formula & symmetry & theory & remark & result & experimental value \\
\hline
D03-ordered Fe$_{3}$Al & - & revPBE & - & spin moment of Fe 2.44 μB & ordered moment = 1.46 μB (D03, for Fe, 298 K, A site, neutron diffraction) \\
Fe$_{2}$SiO$_{4}$ olivine & - & rVV10 & - & spin moment of Fe 3.32 μB & ordered moment = 3.88 μB (fayalite, for Fe, 10 K, M1 site, canted, neutron diffraction) \\
Fe$_{2}$MnGa & Fm$\bar{3}$m, #225 & AM05 & - & spin moment of Fe 0.00 μB; spin moment of Mn 2.21 μB & - \\
kagome Fe$_{3}$Sn$_{2}$ & R$\bar{3}$m, #166 & vdW-DF2 & - & spin moment of Fe 2.23 μB & ordered moment = 2.02 μB (rhombohedral, for Fe, 4.2 K) \\
hexagonal Fe$_{2}$P & - & PBE+D3 & - & spin moment of Fe 2.11 μB & ordered moment = 2.2 μB (for Fe, the largest, at the site with five P neighbours, by neutron diffraction) \\
alpha-Fe$_{2}$O$_{3}$ & R$\bar{3}$c, #167 & HSE06 & - & spin moment of Fe 3.93 μB & ordered moment = 4.9 μB (hematite, for Fe, bulk) \\
Pb4FeSb6S14 & P21/c & LAK & it relaxed far from the starting structure & spin moment of Fe 3.47 μB & - \\
Fe$_{2}$VSn & Fm$\bar{3}$m, #225 & optB88-vdW & - & spin moment of Fe 1.40 μB; spin moment of V 0.00 μB & - \\
Fe$_{4}$O$_{5}$ & Cmcm, #63 & vdW-DF-cx & - & spin moment of Fe 3.38 μB; spin moment of O 0.16 μB & - \\
bcc Fe & Im$\bar{3}$m, #229 & revTPSS & - & spin moment of Fe 2.18 μB & ordered moment = 2.22 μB (bcc, for Fe, polarised neutron diffraction) \\
inverse Heusler Fe$_{2}$CoGa & - & PBE+D3 & - & spin moment of Fe 2.54 μB; spin moment of Co 1.07 μB & - \\
CuFeSe$_{2}$ & P$\bar{4}$2m, #111 & vdW-DF2 & - & spin moment of Fe 2.87 μB & - \\
Fe2TiO4 & Imma & AM05 & - & spin moment of Fe 3.06 μB & Fe2TiO4 (phase not stated): ordered moment = 4.2 μB (for Fe, 4.2 K) \\
Fe$_{3}$P & I$\bar{4}$, #82 & HSE06+D3 & - & spin moment of Fe 3.02 μB & ordered moment = 2.12 μB (for Fe, neutron diffraction) \\
FeAl$_{2}$O$_{4}$ & Fd$\bar{3}$m, #227 & LDA & - & spin moment of Fe 3.05 μB & - \\
rutile-type FeF$_{2}$ & - & r2SCAN & - & spin moment of Fe 3.40 μB & ordered moment = 4.05 μB (for Fe, at a low temperature) \\